Computed values

According to PET-OMat-S+D3(BJ) (machine-learned potential), CaMgAsI (space group Pmm2) (+3% (001) biaxial strain) (remark: without LO-TO splitting) has a maximum zone-center phonon frequency (no LO-TO splitting) of 326 cm-1.

According to DFT-r2SCAN, Lu2NAs (space group P3m1) has a calculated direct band gap of 1.331 eV.

At the DFT-PBE level, PbHf2SiO8 (space group Imm2) (remark: doubtful: it includes the strain energy of another functional's geometry) shows a formation energy per atom of -2.4 eV per atom.

According to r2SCAN+rVV10, NaGaS2 (space group P-6m2) has a mean density of states in a window of roughly ±0.2 eV centred on EF of 0.607 states/eV per atom.

According to MACE-MPA-0 (machine-learned potential), InGaNAs (space group R3m) ([0001]–[1-100] shear strain: +1.5%) has an elastic strain energy of 0.299 meV per atom and a shearing stress of 0.327 GPa.

At the PET-OMat-S (machine-learned potential) level, AgO (argentic oxide) (space group P42/mmc) (+0.75% (001) biaxial strain) shows an average volume per atom of 15 Å³/atom. When unstrained AgO (C2/c) is measured, the volume is 13.31 Å³/atom (diffraction).

At the SevenNet-l3i5 (machine-learned potential) level, intermetallic Co2PtNi2 (space group R3m) (+2.4% (11-20) biaxial strain) shows an average volume per atom of 12 Å³/atom.

According to r2SCAN+rVV10, Al2B4N3P3 (space group Amm2) has a calculated Eg of 0.9 eV.